DFT results

## RuBaO₃ (Pmn2₁)
r2SCANh results
atomic volume: 15 Å^3/atom
experimental value: RuBaO3 (R-3m): volume = 13.78 Å³/atom (diffraction)

## tetragonal MoSrO₄
r2SCAN+U results
shear modulus μ: 36 GPa
Young's modulus: 92 GPa
experimental value: shear modulus = 33.4 GPa (Hill average from single-crystal elastic constants, ultrasonic pulse), Young's modulus = 87 GPa

## YSc2Ge6SbTe12 (C2/m)
DD-RSH-CAM with spin-orbit coupling results
calculated band gap: 1.0 eV

## R-Nb₂O₅
HSE06 results
atomic volume: 14 Å^3/atom
experimental value: volume = 14.64 Å³/atom (diffraction)

## (112)-oriented Pd₂SrAs₂ surface (I4/mmm)
r²SCAN results
surface energy: 0.8 J m⁻²

## MnKS₂ (P-1)
r²SCAN results
calculated band gap: 1.3 eV

## (01-12)-oriented delafossite CuYO₂ surface (R-3m), against: GaAs
band alignment (HSE06, as a correction to r2SCAN+rVV10) results
HSE06 CBO vs. GaAs at the lowest-energy facet: 2.47 eV
Ev(GaAs) − Ev (HSE06, lowest-energy facet): 0.02 eV
minimum band offset relative to GaAs (HSE06): 0.02 eV

## Ca4GeSe5 (P21/m)
r²SCAN results
atomic volume: 26 Å^3/atom